DFT results

When the polar Pca2₁ phase of Hf0.5Zr0.5O2 with 6.25 cat.% Si (lattice-matched to the polar phase's (001) plane under -1% biaxial strain, own minimum-energy orientation, cation disorder from a single Hf15Zr15Si2O64 SQS) is calculated with PBEsol (remark: not checked against measurements), the minimum pseudocubic lattice parameter is 4.968 Å, the intermediate pseudocubic lattice parameter is 5.038 Å and the longest pseudocubic axis is 5.230 Å.

When hafnium–silicon divacancy in HfSi (hafnium silicide) (Pnma) is calculated with r2SCAN (remark: not checked against measurements), the pressure derivative of the migration enthalpy, ∂Hm/∂p, for hops along b is -3.7 Å³, the Vineyard prefactor for migration along b is 94 THz and the absolute value of the imaginary vibrational frequency of the transition state for the hop along b is 1.8 THz.

We ran r2SCAN-D4/SMD//B3LYP-D4 on the aqueous cleavage of the Si-N bond of Si(NH2)2-NH in the ring Si(NH2)2NH(SiH2NH)2 (a cluster model of silicon nitride) by acid hydrolysis with H3O⁺ (3 further explicit waters, etchant at 1 mol/L, associative path) (remark: this method missed its lab check; the change with temperature is unreliable; probably overstates the barrier, as another protonated group would leave first; another path, with a much lower barrier, may be taken instead; ωB97M-V's Si-N barriers are far below those from measured etch rates) and found that its log10 of the reaction rate per bond in 1/s from the Eyring equation at 80 °C with 1 M etchant is 4.5 and its log10 of the reaction rate per bond in 1/s from the Eyring equation at 160 °C with 1 M etchant is 5.8.

When a freestanding HfO2 membrane with (101) faces and 8 cation layers, derived from the polar oIII polymorph (Pca2_1) (P along c, 1 F⁻ adsorbed on the P+ surface and 1 F substituting for O on the P− surface per 36 Å²) is calculated with HSE06 on r2SCAN+rVV10 geometries (remark: not checked against measurements; the k-mesh can miss a band edge), the electron affinity χ of the positively poled surface, referenced to the bulk conduction band minimum is 1.77 eV and the electron affinity of the P− face measured from the bulk EC is 2.35 eV.

We ran r2SCAN-D4//ωB97X-D3(BJ) on the gas-phase ion-pair formation e⁻ + Ru(Me-amd)(CO) → Ru(Me-amd)⁻ + CO⁺ + e⁻ (Me-amd: N,N'-dimethylacetamidinato) (remark: not checked against measurements) and found that its thermodynamic energy threshold E_thr at 0 K is 16.20 eV.

When the etch step *ReCl3 + *Cl → ReCl4(g) (the Re is an adatom, and takes Cl from the terrace) on Re(0001) with 5.7 Cl per nm² on its terrace (1.05 nm² cell) is calculated with rev-vdW-DF2//r2SCAN+rVV10 (remark: not checked against measurements; the open-shell product is less sure), the overall barrier height with desorption, max(Ej − Ei) for state j after state i is 4.42 eV.

When interstitial oxygen (O_i) diffusion in Ti (P63/mmc) is calculated with r2SCAN+rVV10 on rescaled r2SCAN geometries (remark: the same calculation in r2SCAN missed its lab check on diffusivities), the migration energy for three-dimensional diffusion excluding zero-point energy is 2.30 eV and the 3D diffusion barrier with r2SCAN zero-point correction is 2.28 eV.

When an O atom (bonded to 1 In and 2 Zn; to 2 In and 2 Zn without the defect; 1.92 Å from the defect) at an O vacancy holding one H (charge +1; as H on metal; the missing O was bonded to 1 In, 1 Ga and 1 Zn; nearest metals In at 2.1 Å, Zn at 2.4 Å, Ga at 3.3 Å, In at 3.5 Å and Zn at 3.7 Å) in amorphous InGaZnO4 of low density (5.24 g/cm³) is calculated with r2SCAN (remark: such values missed their lab check; a learned potential made the glass; includes a lasting rearrangement of the glass; the sign means little, as η is near 1), the C_Q(¹⁷O) is 5.59 MHz and the asymmetry parameter η of the electric field gradient tensor is 0.98.

When the gas-phase reaction SiCl2(CO) → SiCl2 + CO is calculated with PBE0-D3(BJ) (remark: not checked against measurements), the BDE at 298 K is 17.6 kJ mol⁻¹ and the reaction entropy at a temperature of 298 K and a pressure of 1 bar is 130 J/(mol K).

When one Y atom on free-standing monolayer 1T-PtSe2 with one Pt vacancy (where it lands from below) is calculated with r2SCAN+rVV10 (remark: the atom pulls one of the sheet's from its place), the Bader charge of Y is 1.77 e, the Hirshfeld-partitioned spin magnetization on Y is 0.04 Bohr magnetons, the net spin magnetization is 1 Bohr magnetons, the shortest Y-Pt distance is 2.60 Å and the shortest Y-Se distance is 2.87 Å.

When an adlayer of atomic O on Al-terminated γ-TiAl(110) (surface cell area 1.37 nm²) is calculated with optB88-vdW//rev-vdW-DF2 (remark: not checked against measurements; the surface itself rearranges; may be far too high, as forms that rebuild the surface were set aside), the mean energy of formation per adsorbate from O2(g) at 19.0 per nm² is -4.81 eV.

We ran B2GP-PLYP-D3(BJ)//ωB97X-D3(BJ) on the RuH2⁻ + F dissociation channel of electron attachment to an isolated RuH2F molecule (remark: not checked against measurements; a species has a lower, rearranged form) and found that its thermodynamic energy threshold E_thr at 0 K is 3.12 eV.

We ran B3LYP-D4/C-PCM on the aqueous cleavage of the Si-F bond of Si(SiH3)3-F (a cluster model of silicon after a halogen's etch) by water (helped by H3PO4) (3 further explicit waters, etchant at 1 mol/L, direct path with no adduct) (remark: this method missed its lab check) and found that its free energy rise between the two structures that determine the ωB97M-V barrier (25 °C) is 77.7 kJ mol⁻¹.

When the reaction CHCHCCHO* → CHCHCCH* + O* on Cu(111) is calculated with RPBE//rev-vdW-DF2, the intrinsic activation energy of the surface step, from the adsorbed reactant is 2.10 eV.

When the reaction Si-O + NH3 → Si-NH2 + H-O of one molecule with one Si-O bond in amorphous SiO2 (OH/Si = 1/6, modeled as Si36O75H6) (at one 1.62 Å bond picked for a low product, with the attacked Si bonded to 4 O, and the leaving O to 2 Si at an angle of 152° to the bond, in the product) is calculated with r2SCAN+rVV10 (remark: the glass is a bond-switching model), the net Bader charge of the silicon atom under attack is 3.22 e, the Bader effective charge of the departing O atom is -1.50 e, the Bader charge on the N atom of the molecule is -1.64 e and the partial charge (Bader) on the transferred H is 0.64 e.

When HCN adsorbed on the Ru (10-15) facet is calculated with rev-vdW-DF2, the vibrational zero-point energy change accompanying adsorption is 0.05 eV, the q_ads (Bader) is -0.90 e, the work function shift on adsorption at 1 adsorbate per 1.35 nm² is -0.10 eV and the upper end of the adsorbate's harmonic vibrational spectrum is 2927 cm⁻¹.

We ran r2SCAN + Landauer transport on the Σ9 (114)[1-10] symmetric tilt grain boundary in bcc Ta (remark: this method missed its lab check; may include another fault beside the boundary; may depend on the cell's size) and found that its specific resistance is 1.25 fΩ m², its mean reflection coefficient for electrons is 68.7 % and its G/A (Landauer) is 0.5484 ×10¹⁵ S/m².

When the gas-phase dissociation Hacnac → CH3NHC(CH2)CHC(O)CH3 + H (parent molecule: 4-methylamino-3-penten-2-one) is calculated with CCSD(T)//ωB97X-D3(BJ) (remark: not checked against measurements), the energy required to break the bond at T = 0 K is 3.88 eV.

When AuCd-type MoPt (c > a > b) is calculated with r2SCAN, the lattice parameter along the a axis is 4.476 Å, the lattice parameter b is 2.730 Å and the unit-cell parameter c is 4.952 Å. Measurements on MoPt (Pmma) find a = 4.475, b = 2.729, c = 4.914 Å (on the paper's own axes).

When the elementary step NH2* + * → NH* + H* on Ni(111) is calculated with rev-vdW-DF2 (remark: not checked against measurements), the ΔrE for separately adsorbed species is -0.38 eV.

We ran r2SCAN+rVV10 on a free-standing brookite TiO2 nanosheet with (001) faces and 6 cation layers (ε∥ = -2% (biaxial), both faces clean, (hkl) in the 9.2 × 5.4 × 5.1 Å setting) (remark: not checked against measurements) and found that its layer-averaged cation Bader charge (cation layer 1 from the surface, mean of top and bottom) is 2.28 e, its layer-averaged cation Bader charge (cation layer 2 from the surface, mean of top and bottom) is 2.34 e and its layer-averaged cation Bader charge (cation layer 3 from the surface, mean of top and bottom) is 2.35 e.

We ran r2SCAN on monoclinic (P21/c) Hf0.5Zr0.5O2 (clamped to the polar phase's (001) plane at 0% biaxial strain, in its own lowest orientation, one quasi-random Hf16Zr16O64 cell) (remark: not checked against measurements) and found that its mean static dielectric constant at fixed strain is 18.9, its static relative permittivity perpendicular to the film plane, strain held fixed, long axis along the normal and twofold axis lying in the plane is 15.8, its one third of the trace of the optical dielectric tensor is 4.73, its smallest principal component of the clamped static dielectric tensor is 15.5, its intermediate principal low-frequency dielectric constant at constant strain, ionic plus electronic is 20.4 and its largest eigenvalue of the static dielectric tensor at fixed strain is 21.0.

We ran ωB97X-D3(BJ) on gaseous WCpH2⁺ (triplet, cation of: (cyclopentadienyl)dihydridotungsten) and found that its Hirshfeld spin density on each terminal H of the central W atom is 0.01.

We ran ωB97X-D3(BJ) on gaseous PMe2(iPr) (name: isopropyldimethylphosphine) and found that its q_Hirshfeld(P) is 0.09 e, its Hirshfeld charge on each CH3 ligand is -0.03 e and its q_Hirshfeld(iPr) is -0.03 e.

When the gas-phase dissociative ionization e⁻ + GeMe(OMe) → Ge(OMe)⁺ + CH3 + 2 e⁻ is calculated with ωB97M-V//ωB97X-D3(BJ) (remark: not checked against measurements), the thermodynamic energy threshold E_thr at 0 K is 9.21 eV.

When phosphorus-doped germanium (Fd-3m) with a substitutional dopant concentration of 3.4×10²⁰ cm⁻³ (0.781 at.%) (periodic dopants in the neutral charge state, undoped r2SCAN lattice vectors, spin-orbit effects omitted, bottom of the conduction band taken at L) is calculated with HSE06 on r2SCAN geometries (remark: this method missed its lab check; the band edge that is followed isn't the host's outermost in this method), the calculated band-gap change ΔEg for jellium electron doping of the pure host to the same carrier concentration is -0.015 eV.

When an In atom (bonded to 5 O; 3.08 Å from the defect) (the higher in coupling of 2 such) at an O vacancy holding one H (charge -1; as H on metal; the missing O was bonded to 1 In, 2 Ga and 1 Zn; nearest metals Ga at 1.3 Å, In at 1.7 Å, Zn at 2.7 Å, Ga at 3.1 Å and Zn at 3.3 Å) in amorphous In-Ga-Zn oxide (In:Ga:Zn = 2:1:3) is calculated with r2SCAN (remark: such values missed their lab check, which had only other elements; a learned potential made the glass; metals trap two of the electrons, and in HSE06 such forms are almost never as stable as charge +1), the ¹¹⁵In NMR quadrupolar coupling parameter C_Q is 186 MHz and the asymmetry parameter η of the electric field gradient tensor is 0.84.

We ran r2SCAN on one impact of a neutral 35 eV Ar atom on rearranged form of amorphous SiO2 with F (incident along the normal, on a line that passes 0.56 Å from F 1.4 Å below the top and 0.92 Å from Si 2.3 Å below the top, slab at 0 K) (remark: not checked against measurements; one trajectory, not a mean; a learned potential made the glass) and found that its E(relaxed slab) + E(departed species at rest) − E(initial slab) − E(free projectile) is 10.51 eV.

We ran PBE0-D3(BJ)//ωB97X-D3(BJ) on gaseous IrOF⁻ (doublet, anion of: fluorooxoiridium) and found that its change in electronic energy from doublet to quartet is 0.34 eV.

We ran scalar-relativistic r2SCAN on the Al + Tl system (two neutral atoms in free space) (lowest-lying state found, measured from the free-atom dissociation limit) (remark: not checked against measurements; lacks spin-orbit coupling, which matters here) and found that its interaction potential at an internuclear distance of 1.6 Å is 10.43 eV, its interaction potential at an internuclear distance of 1.8 Å is 3.919 eV, its interaction potential at an internuclear distance of 2 Å is 0.795 eV, its interaction potential at an internuclear distance of 2.2 Å is -0.641 eV and its interaction potential at an internuclear distance of 2.4 Å is -1.215 eV.

When the reaction B-N + H2 → B-H + H-N of one molecule with one B-N bond in amorphous SiBCN with 8% H (modelled as Si28B24N54C8H10) (at one 1.46 Å bond picked as typical, with the attacked B bonded to 2 N and 1 C, and the leaving N to 2 B and 1 Si at angles of 113° and 137° to the bond) is calculated with r2SCAN+rVV10 (remark: the glass is a bond-switching model; other bonds change too; this glass's gap and easiest reactions may be those of defects), the ΔZPE‡ relative to the separated gas molecule and glass host is 0.17 eV.

When interstitial phosphorus (P_i) diffusion in α-Ge (path: the lowest for long-range travel, charge +1) is calculated with r2SCAN (remark: a rival form or path lies close; this method missed its lab check), the migration barrier at a hydrostatic volumetric strain of -1.5% is 0.368 eV, the migration barrier at a hydrostatic volumetric strain of +1.5% is 0.404 eV, the Em at -2% biaxial (001) in-plane strain, most favourable orientation is 0.481 eV, the Em at +2% biaxial (001) in-plane strain, most favourable orientation is 0.495 eV, the lowest migration barrier over all orientations with uniaxial stress along [110] giving -1% strain is 0.382 eV and the lowest migration barrier over all orientations with uniaxial stress along [110] giving +1% strain is 0.378 eV.